hybrid DFT (HSE06) run on Bi2O2(C4O4) [C2/m] finished: theoretical energy band gap = 3.51 eV
Boltzmann equation in r2SCAN+rVV10 run on Ga2GeTe [I-42d], temperature: 300 finished: direction-averaged lattice contribution to the thermal conductivity at room temperature from Boltzmann transport theory at the r2SCAN level = 10.56 W/(m K), κ_lat along the lowest-conductivity axis (T = 300 K, BTE, r²SCAN) = 9.55 W/(m K), max-to-min anisotropy ratio of the phonon thermal conductivity at room temperature from r²SCAN BTE calculations = 1.16, ⟨Γ/ω⟩ (phonon BTE, r2SCAN, 300 K) = 0.90 %, ratio of coherence conductivity κc to total lattice thermal conductivity κL at room temperature (BTE with the r2SCAN functional) = 1.00 %
DD-RSH-CAM run on Mg2Ti3O8 [P63mc] finished: theoretical energy band gap = 5.77 eV
DFT (r2SCAN) run on Ti3Bi [Cmcm] finished: E_f = -0.15 eV per atom
AMSET without the carriers' screening of phonons (r2SCAN's bands fitted to HSE06's, with spin-orbit coupling) run on Zn2SbI [I-42d] finished: AMSET-predicted Seebeck coefficient α at 900 K for 10¹⁹ cm⁻³ electron doping = -207 μV/K, 1/τ_POP (electrons, pure crystal, 900 K) = 170.0 per ps, fraction of electron scattering due to polar phonons in the pure crystal at 900 K = 93 %, n-type electrical conductivity from AMSET at a carrier density of 10¹⁹ cm⁻³ and T = 900 K = 80 S/cm
r2SCAN+rVV10 run on Dy6FeTe2 [P-62m] (remark: 4f moments left out) finished: magnetic moment = 0.10 μ_B/atom
Meep, on r2SCAN run on Fe7Al3 [R-3m] finished: polarization extinction ratio (PER) of the wire grid at 365 nm = 26.7 dB, wire-grid transmittance T at λ = 365 nm = 66 %
DFT (r2SCAN) run on SrAg2GeS4 [I222] (remark: without LO-TO splitting) finished: ω_max(Γ) = 388 cm-1
hybrid DFT (HSE06) run on PbSe3 [P21/m] finished: theoretical energy band gap = 0.48 eV
r2SCAN+rVV10 run on ScSe [P63/mmc] finished: E_f = -1.83 eV per atom
a photodiode's simulation (drift-diffusion, with HSE06's gap and AMSET on r2SCAN's bands) run on Ca3SbN [P63/mmc], wavelength: 980, thickness: 1500, diameter: 30, bias: 3, gap: HSE06, bands: semilocal (remark: for evenly absorbed light, since the calculation absorbs none) finished: photodiode cut-off frequency = 5.04 GHz, photocurrent density at saturation = 1462.1 A/cm²
hybrid DFT (HSE06) run on BeZnSi2P4 [I-4] finished: theoretical lowest direct bandgap = 1.95 eV
DFT (r2SCAN) run on Ta2O5 [Pmmn], (110) surface plane finished: specific surface energy = 0.77 J/m^2
r2SCAN+rVV10 run on TaTe4I [P-1] finished: elastic shear modulus = 10 GPa, elastic modulus (E) = 27 GPa
strained cells' levels (r2SCAN, without spin-orbit coupling) run on Cu2ZnSiSe2S2 [P1], temperature: 300, bands: hse06, carriers: holes, doping: 19 finished: hole deformation potential = 1.5 eV
PBEsol, for the best-conducting or the mean polarisation run on Li2PtIn [F-43m], wavelength: 532, thickness: 10 (remark: above a zero of ε1 at 3.93 eV that is too damped to count) finished: lowest plasmon energy ħω_p (highest-conductivity or averaged polarization) = 12.31 eV
hybrid DFT (HSE06) run on CaBiTaO5 [Pbca] finished: theoretical lowest direct bandgap = 4.38 eV, density ρ = 7.35 g/cc, E_hull (compound itself excluded from the hull) = 22 meV per atom
harmonic phonons in HSE06 (as a correction to r2SCAN's, with PBEsol+U's Born charges) run on GaCrO3 [C2/m], element: Ga finished: minimum Γ-point optical mode frequency with the HSE06 hybrid functional (imaginary modes negative) = 109 cm-1, maximum HSE06 phonon frequency at Γ (no NAC) = 764 cm-1, HSE06 frequency of the lowest cell-doubling zone-boundary mode (imaginary modes shown as negative) = 86 cm-1, HSE06 most negative phonon frequency (0 if no imaginary modes) = 0 cm-1, maximum phonon frequency (HSE06) = 812 cm-1, average phonon frequency (HSE06) = 418 cm-1
isotropic Eliashberg theory in r2SCAN run on MgTi3N4 [R-3m], spin-orbit: if heavy finished: isotropic Eliashberg Tc (r2SCAN, SOC-corrected where applicable) = 7.8 K
DFT (r2SCAN) run on orthorhombic CdP2 finished: κ_lat along the a axis at room temperature from the phonon Boltzmann equation in r2SCAN = 8.90 W/(m K), κL along b at room temperature (r2SCAN, phonon BTE) = 8.75 W/(m K), c-axis lattice thermal conductivity at room temperature from the Boltzmann transport equation with r2SCAN = 10.04 W/(m K), MFP below which phonons contribute 50% of κ_lat at room temperature (r²SCAN, BTE) = 337.7 nm, direction-averaged phonon thermal conductivity of the isotopically pure crystal at room temperature from the Boltzmann transport equation with r2SCAN = 9.41 W/(m K), four-phonon scattering rate of heat-carrying phonons normalized to their total rate at room temperature (Boltzmann equation, r2SCAN functional) = 8.8 %; vs experiment: CdP2 (P43212): thermal conductivity 15 W/(m K) (single crystal, 300 K)
DFT (r2SCAN) run on CaAl2Ge2 [P-3m1] finished: magnetic moment = 0.00 μ_B/atom
DFT (r2SCAN) run on PaZnGa [P63/mmc], (10-13) surface plane finished: specific surface energy = 1.47 J/m^2
AMSET without the carriers' screening of phonons (r2SCAN's bands fitted to HSE06's, with spin-orbit coupling) run on CdInSbTe [R3m] finished: AMSET-predicted Seebeck coefficient α at 600 K for 10¹⁹ cm⁻³ electron doping = -82 μV/K, 1/τ_POP (electrons, pure crystal, 600 K) = 18.8 per ps, fraction of electron scattering due to polar phonons in the pure crystal at 600 K = 93 %, n-type electrical conductivity from AMSET at a carrier density of 10¹⁹ cm⁻³ and T = 600 K = 865 S/cm
ensemble Monte Carlo (on r2SCAN's valleys corrected by HSE06) run on Ag2GeTeS2 [Cc], bands: hse06, direction: fastest, kelvin: 300, field: 100, length: 50 finished: average electron transit velocity for the first 50 nm traveled in a 100 kV/cm field = 2.46 10⁷ cm/s, μe along the field (Monte Carlo) = 1100 cm² V⁻¹ s⁻¹
hybrid DFT (HSE06) run on Ca4ZnO5 [I4] finished: volume = 13.1 Å³ per atom
r2SCAN+rVV10 run on BaCa2Sb2 [P-3m1], (0001) surface plane finished: specific surface energy = 0.59 J/m^2
DFT-PBEsol run on TaSe [R-3m] finished: phonon-limited resistivity along the most conductive direction at room temperature = 63.62 micro-ohm cm, electrical resistivity anisotropy ratio (max/min) = 11.30, electron-phonon resistivity at 77 K in the Ziman approximation = 16.28 micro-ohm cm, temperature coefficient of resistivity (TCR) due to electron-phonon scattering at room temperature = 0.355 % per K, Drude relaxation time at room temperature = 11.1 fs, unscreened plasma energy ħω_p calculated with the PBEsol functional = 2.20 eV
vdW-DF-cx run on Ga2Te3 [Cc] finished: E_f = -0.27 eV per atom; vs experiment: Ga2Te3 (F-43m): formation enthalpy -199 kJ/mol, or -0.4125 eV/atom (298 K, calorimetry)
DFT (r2SCAN) run on YCo3Ni2 [Cmmm], (131) surface plane finished: specific surface energy = 1.98 J/m^2
DFT (r2SCAN) run on MgTaN2 [I41/amd] finished: compression modulus = 263 GPa
hybrid DFT (HSE06) run on orthorhombic FeS2 finished: theoretical lowest direct bandgap = 2.91 eV
DFT (r2SCAN) run on Cr2Mn3Ga [P4/mmm] finished: energy width of the hyperbolic regime = 0.00 eV, chroma in the L*a*b* color space = 4, L* = 72, CIE a* = 4, b* value = 0.0, lowest plasma energy ħω_p over all polarisations = 2.62 eV